{"formula": "monoclinic PbSi5Ge6", "sg": "C2, #5", "xc": "DFT-PBE", "volume [Å^3/atom]": 23.5}
{"formula": "wurtzite AlSb", "sg": "P63mc", "xc": "MACE-MPA-0 (machine-learned potential)", "volume [Å^3/atom]": 29.9, "expt.": "AlSb (F-43m): volume 28.86 Å³/atom (diffraction)"}
{"formula": "triclinic cesium strontium chloride", "sg": "P1, #1", "xc": "DFT-PBE", "volume [Å^3/atom]": 37.5}
{"formula": "monoclinic ordered Hf0.5Zr0.5Cl4", "sg": "P2, #3", "case": "ε_biax = +2% in the (100) plane", "xc": "DFT (LDA)", "volume [Å^3/atom]": 25.0}
{"formula": "rutile cobalt fluoride", "xc": "DFT-PBEsol", "volume [Å^3/atom]": 11.3, "expt.": "volume 11.68 Å³/atom (diffraction)"}
{"formula": "Ba3ZrHf2O9", "sg": "P4/mmm", "xc": "SevenNet-l3i5 (machine-learned potential)", "volume [Å^3/atom]": 15.0}
{"formula": "monoclinic YScIn2N4", "sg": "C2/m, #12", "xc": "SevenNet-l3i5 (machine-learned potential)", "volume [Å^3/atom]": 13.1}
{"formula": "rhombohedral ordered ZnS0.5Se0.5", "sg": "R3m, #160", "case": "+2.4% strain applied along the [0001] axis", "xc": "Stillinger-Weber (force field)", "volume [Å^3/atom]": 21.6}
{"formula": "orthorhombic TaNb2CN2", "sg": "Immm, #71", "xc": "DFT-PBEsol", "volume [Å^3/atom]": 10.8}
{"formula": "Mo2S3Se", "sg": "P21/m", "case": "+2.4% biaxial strain in the (001) plane", "xc": "GFN1-xTB (tight binding)", "remark": "doubtful: it relaxed to a cell whose proportions differ from the given one's by over 8%", "volume [Å^3/atom]": 19.3}
{"formula": "orthorhombic YPb2TaO6", "sg": "Amm2, #38", "xc": "PW91", "volume [Å^3/atom]": 16.0}
{"formula": "trigonal Ga2AlAs3", "sg": "P3m1, #156", "case": "ε_biax = -1.6% in the (10-10) plane", "xc": "DFT-PBE", "volume [Å^3/atom]": 23.3}
{"formula": "orthorhombic ordered W0.25Mo0.75Ru3", "sg": "Pmm2, #25", "xc": "DFT-PBEsol", "volume [Å^3/atom]": 13.8}
{"formula": "trigonal magnesium germanium nitride", "sg": "P3m1, #156", "case": "-1.5% strain applied along the [0001] axis", "xc": "MACE-MPA-0 (machine-learned potential)", "volume [Å^3/atom]": 12.4}
{"formula": "tetragonal LiCu4PBi2", "sg": "P4/mmm, #123", "xc": "PET-OMat-S (machine-learned potential)", "volume [Å^3/atom]": 21.8}
{"formula": "ZnSc2PbO6", "sg": "P-6m2", "xc": "SevenNet-l3i5 (machine-learned potential)", "volume [Å^3/atom]": 13.0}
{"formula": "rhombohedral ordered AlP0.5As0.5", "sg": "R3m, #160", "case": "ε_biax = +1% in the (0001) plane", "xc": "PET-MAD-S 1.6 (machine-learned potential)", "volume [Å^3/atom]": 22.0}
{"formula": "InGa5P6", "sg": "P3m1", "xc": "DFT-PBEsol", "volume [Å^3/atom]": 20.9}
{"formula": "hexagonal ordered Si0.5Ge0.5", "sg": "P-6m2, #187", "case": "+0.8% strain applied along the [11-20] axis", "xc": "GFN1-xTB (tight binding)", "volume [Å^3/atom]": 23.1}
{"formula": "rhombohedral IrCo3Si4", "sg": "R3, #146", "case": "ε_biax = -1% in the (0001) plane", "xc": "GFN1-xTB (tight binding)", "volume [Å^3/atom]": 12.2}
{"formula": "MgBeSe2", "sg": "R-3m", "xc": "DFT-PBEsol", "volume [Å^3/atom]": 17.3}
{"formula": "LiBi", "sg": "P4/mmm", "case": "+2.4% uniaxial strain along [100]", "xc": "DFT-r2SCAN", "remark": "doubtful: the k-mesh, or the interpolation on it, may be too coarse", "volume [Å^3/atom]": 24.0}
{"formula": "B1 lead selenide", "xc": "PW91", "volume [Å^3/atom]": 30.5, "expt.": "volume 28.45 Å³/atom (120 K, diffraction)"}
{"formula": "orthorhombic Cs3Rb3O2Br2", "sg": "Fmmm, #69", "case": "ε_biax = +1.5% in the (001) plane", "xc": "DFT-PBE", "volume [Å^3/atom]": 38.7}
{"formula": "rhombohedral LaScB2S6", "sg": "R-3, #148", "xc": "DFT-PBEsol", "volume [Å^3/atom]": 21.4}
{"formula": "orthorhombic Er6Co2Ga", "sg": "Immm, #71", "xc": "DFT-PBE", "volume [Å^3/atom]": 23.4}
{"formula": "cubic Fe7Co", "sg": "Im-3m, #229", "case": "ε_biax = +2% in the (001) plane", "xc": "DFT-PBEsol", "volume [Å^3/atom]": 11.1}
{"formula": "rhombohedral MgOsO3", "sg": "R-3, #148", "xc": "DFT-PBEsol", "remark": "doubtful", "volume [Å^3/atom]": 10.2}
{"formula": "wurtzite gallium antimonide", "xc": "PET-OMat-S (machine-learned potential)", "volume [Å^3/atom]": 30.0}
{"formula": "orthorhombic ordered InP0.5As0.5", "sg": "Pmm2, #25", "case": "ε_biax = +1.5% in the (001) plane", "xc": "PET-OMAD-S (machine-learned potential)", "volume [Å^3/atom]": 27.1}
{"formula": "tetragonal SrRu2PbO6", "sg": "P4/mmm, #123", "case": "under an applied pressure of 2 GPa", "xc": "DFT-r2SCAN", "volume [Å^3/atom]": 12.1}
{"formula": "hexagonal Ru2Al3", "sg": "P6_3/mmc, #194", "xc": "DFT-PBE", "volume [Å^3/atom]": 15.8}